Simulation summary

## Ag2LuGaSe2Te2 in C2
B3PW91 results
calculated band gap: 2.03 eV

## Lu2S3 in C2/c
HISS+SOC results
calculated minimum vertical band gap: 3.130 eV

## Al3TaO7 in C222_1
HSE06 results
CBM effective mass: 0.87 mₑ

## cubic SrCl2, -1.6% uniaxial strain parallel to [110]
MACE-MPA-0+D3(BJ) (machine-learned potential) results
strain energy E_s: 0.742 meV atom⁻¹
uniaxial stress (tension positive): -0.525 GPa

## Ta7Pt in I4/mmm
PET-MAD-S 1.6 (machine-learned potential) results
lowest q = 0 optical phonon frequency ν_opt (minus sign if imaginary): 99.28 cm-1

## YPt2Ga3 in P6/mmm
AM05 results
mean atomic volume: 17.1 A^3/atom

## Ti2O3 in C2/m
PBEsol results
lattice parameter a: 4.917 Å
b: 8.892 Å
lattice parameter c: 2.921 Å
D_calc: 4.646 g cm⁻³
mean NN distance: 1.993 Å
O–neighbour distance averaged over the 4 closest atoms: 2.025 Å
measured: Ti2O3 (corundum type, R-3c): density 4486 kg/m³

## BaZnOTe in P3m1
r2SCAN results
calculated band gap: 2.45 eV

## Sc5Co4Pt in P4/mmm
PBEsol results
DOS within ~0.2 eV of E_F: 0.510 states/eV per atom
spin polarisation of the electronic states near the Fermi level: 31.46 %
highest spin moment of any atom: 0.626 Bohr magnetons

## marcasite-type RuN2, +4.5% uniaxial strain parallel to [001]
SCAN results
remark: doubtful: the average over energy may be far from the value at the Fermi level itself, and can even change the other way
DOS within ~0.2 eV of E_F: 0.395 states/eV per atom

## orthorhombic RuB2, -0.5% equibiaxial strain in (010)
r2SCAN results
λ: 0.390
electron MFP at room temperature: 9.180 nm
measured: unstrained RuB2 (Pmmn): electron–phonon coupling constant 0.37 (polycrystal, by McMillan's formula, McMillan formula)

## CsK4Cl5 in Immm, same cell size and shape as CsRb4Cl5
r2SCAN results
lowest q = 0 optical phonon frequency ν_opt (minus sign if imaginary): 30.32 cm-1
mean electronic dielectric constant ε_∞: 2.160
static refractive index n(0) averaged over directions: 1.470

## PbMg5Se6 in C2/m
r2SCAN+rVV10 results
harmonic mean of the directional hole effective masses: 0.640 mₑ

## MnHgCl2 in C2/m
r2SCAN results
mean atomic volume: 27.1 A^3/atom

## AgRhF4 in Cmmm
HSE06+D3(BJ) results
lowest q = 0 optical phonon frequency ν_opt (minus sign if imaginary): -27.89 cm-1

## Sr2Ge4Te5S in C2/m
LDA results
mean atomic volume: 27.5 A^3/atom

## WMo3Se7Te in P3m1, at a pressure of 4.5 GPa
rVV10 results
remark: without LO-TO splitting
highest phonon wavenumber at q = 0 (without LO–TO splitting): 339 cm-1

## BaIn2Ga2 in I4/mmm, +3.6% (110) biaxial strain, out-of-plane dimension fixed
PET-MAD-S 1.6 (machine-learned potential) results
lowest q = 0 optical phonon frequency ν_opt (minus sign if imaginary): 57.65 cm-1

## In4S3 in R-3m
HSE06 results
formation energy: -0.39 eV atom⁻¹

## Cs2AuAs in Cmcm
LDA results
mean atomic volume: 32.4 A^3/atom

## CdZn3W4O16 in P2, +1% equibiaxial strain in (100)
PET-MAD-S 1.6 (machine-learned potential) results
mean atomic volume: 11.5 A^3/atom

## MoAu in Pmmn, same cell size and shape as TaAu
LDA results
remark: doubtful
avg. Fermi velocity v_F: 3.462 10⁵ m/s

## Ca2Cd3ZnO6 in C2
BLYP results
formation energy: -1.93 eV atom⁻¹

## PdZnSb2 in P-3m1
SevenNet-l3i5 (machine-learned potential) results
mean atomic volume: 22.1 A^3/atom